{"formula": "KBa3BiZn2Ge3O14", "sg": "No. 4", "xc": "r²SCAN", "shear elastic modulus [GPa]": 28, "elastic modulus (E) [GPa]": 74}
{"formula": "GaGe2Bi", "sg": "No. 122", "xc": "r2SCAN+rVV10", "V/N [Å^3/atom]": 27.1}
{"formula": "Li4Sr4Sb3As", "sg": "No. 6", "xc": "r2SCANh", "total magnetic moment per atom [μB per atom]": 0.00}
{"formula": "Y5TaWO12", "sg": "No. 2", "xc": "r²SCAN", "enthalpy of formation [eV per atom]": -3.51}
{"formula": "BiGeTe3", "sg": "No. 12", "xc": "r2SCAN+rVV10", "V/N [Å^3/atom]": 34.5}
{"formula": "K2YScSe4", "sg": "P2/m", "xc": "HSE", "V/N [Å^3/atom]": 27.6}
{"formula": "InN(11-20)", "sg": "No. 186", "xc": "r2SCAN+rVV10", "ionization potential [eV]": 5.42}
{"formula": "NdTaO4", "sg": "P2", "xc": "r²SCAN", "remark": "4f moments left out", "total magnetic moment per atom [μB per atom]": 0.00}
{"formula": "Li2Mg12ScInS16", "sg": "No. 123", "xc": "r²SCAN", "theoretical E_g [eV]": 2.95}
{"formula": "HfGe", "sg": "P21/m", "xc": "r²SCAN", "enthalpy of formation [eV per atom]": -0.68}
{"formula": "HfFeAl", "sg": "No. 63", "xc": "r²SCAN", "enthalpy of formation [eV per atom]": -0.38}
{"formula": "LaPd6Ag", "sg": "P4/mmm", "xc": "r²SCAN", "shear elastic modulus [GPa]": 33, "elastic modulus (E) [GPa]": 91}
{"formula": "ThCo", "sg": "Pm-3m", "xc": "r²SCAN", "site magnetic moment (max.) [Bohr magnetons]": 1.54, "μ_0M_s [T]": 0.29, "magnitude of the spin polarization at the Fermi level [%]": 30, "magnetic energy difference ΔE = E_other − E_FM (lowest-energy other order) [meV per magnetic atom]": 6}
{"formula": "hexagonal ZrO", "sg": "No. 189", "xc": "GGA-PBEsol", "density ρ [g/cm3]": 7.07, "energy above the convex hull of competing phases [meV atom⁻¹]": -63, "DOS at E_F [per eV per atom]": 0.04}
{"formula": "MgZnO2", "sg": "Pmmn", "xc": "HSE", "theoretical direct band gap [eV]": 4.84, "lab value": "MgZnO2 (alloy, P63mc): band gap 4.5 eV (film)"}
{"formula": "AlSiCN(120)", "sg": "No. 31", "xc": "r²SCAN", "E_surf [J/m²]": 2.59}
{"formula": "Co39Ni40", "sg": "I4/m", "xc": "r²SCAN", "enthalpy of formation [eV per atom]": 0.01}
{"formula": "Sr11Pb4Ti10O35", "sg": "I4", "case": "(110) surface", "xc": "r²SCAN", "E_surf [J/m²]": 1.04}
{"formula": "Li6MgO4", "sg": "No. 63", "xc": "r²SCAN", "total magnetic moment per atom [μB per atom]": 0.00}
{"formula": "BaV(BO3)2(10-14)", "sg": "No. 148", "case": "on: anion", "xc": "r2SCAN+U", "H adsorption energy at an anion site [eV]": -0.70}
{"formula": "Y2Se3", "sg": "No. 166", "xc": "r2SCAN+rVV10", "shear elastic modulus [GPa]": 17, "elastic modulus (E) [GPa]": 44}
{"formula": "Hf4Cd3PbN2(0001)", "sg": "No. 164", "xc": "LDA", "E_surf [J/m²]": 0.67}
{"formula": "orthorhombic LuFeO3", "xc": "r2SCAN+U", "bulk modulus [GPa]": 199}
{"formula": "LiGdHg5Cd5Te6Se6", "sg": "No. 1", "xc": "r2SCAN+rVV10", "bulk modulus [GPa]": 42}
{"formula": "Fe5AlB4", "sg": "Pmmm", "case": "(101) surface", "xc": "r²SCAN", "E_surf [J/m²]": 2.39}
{"formula": "AcFeO3", "sg": "No. 167", "xc": "HSE", "total magnetic moment per atom [μB per atom]": 0.00}
{"formula": "Ga2(NH2)F5", "sg": "No. 5", "xc": "r²SCAN", "V/N [Å^3/atom]": 9.8}
{"formula": "RuOs3P8", "sg": "P2/m", "case": "(10-1) surface", "xc": "r²SCAN", "E_surf [J/m²]": 2.12}
{"formula": "Zr6In2C3Bi4", "sg": "No. 12", "xc": "r²SCAN", "total magnetic moment per atom [μB per atom]": 0.00}
{"formula": "Hf2Zr6B5AsN4", "sg": "No. 194", "xc": "r²SCAN", "total magnetic moment per atom [μB per atom]": 0.00}
{"formula": "TiZn16Ge7Si8As32", "sg": "No. 81", "xc": "r2SCANh", "theoretical E_g [eV]": 1.49}
{"formula": "Ag2GeS3", "sg": "No. 58", "xc": "r2SCAN+rVV10", "total magnetic moment per atom [μB per atom]": 0.00}